DFT results

PW91 run on hexagonal Fe6ZrSi6 (P6/mmm, no. 191) (remark: not the ground state) finished: average DOS within approximately ±0.4 eV of the Fermi level = 0.821 states/eV per atom, electron spin polarization in an energy window around EF = -36.03 %, maximum local spin moment = 1.345 μB
LDA run on rhombohedral SbB5N6 (R32, no. 155) (remark: doubtful: it includes the strain energy of another functional's geometry) finished: E_form = -0.68 eV atom⁻¹
GW (G0W0@PBEsol) run on AuGaCl4 (C2/m), at 2 GPa finished: computed electronic band gap = 3.80 eV
SevenNet-l3i5 (machine-learned potential) run on hcp vanadium finished: atomic volume = 13.9 Å³/atom [measured: V (Im-3m): volume 13.82 Å³/atom (diffraction)]
Stillinger-Weber (force field) run on CdHgTe2 (P-4m2) finished: elastic tensor component C44 = 20.36 GPa, Poisson's ratio from the Hill-averaged bulk and shear moduli = 0.323, isotropic aggregate VP = 3.059 km s⁻¹, vt (polycrystal) = 1.565 km s⁻¹, Debye temperature (elastic) = 161.3 K
PBE run on cubic lead hafnate finished: Poisson's ratio from the Hill-averaged bulk and shear moduli = 0.277, isotropic aggregate VP = 5.271 km s⁻¹, vt (polycrystal) = 2.927 km s⁻¹, Debye temperature (elastic) = 399.5 K
PBE run on CsCl-type RhMn (remark: doubtful) finished: Fermi velocity averaged over the Fermi surface = 3.701 10⁵ m/s
MACE-MPA-0 (machine-learned potential) run on cubic ordered GaSb0.25As0.75 (P-43m, no. 215) finished: E_form = -0.28 eV atom⁻¹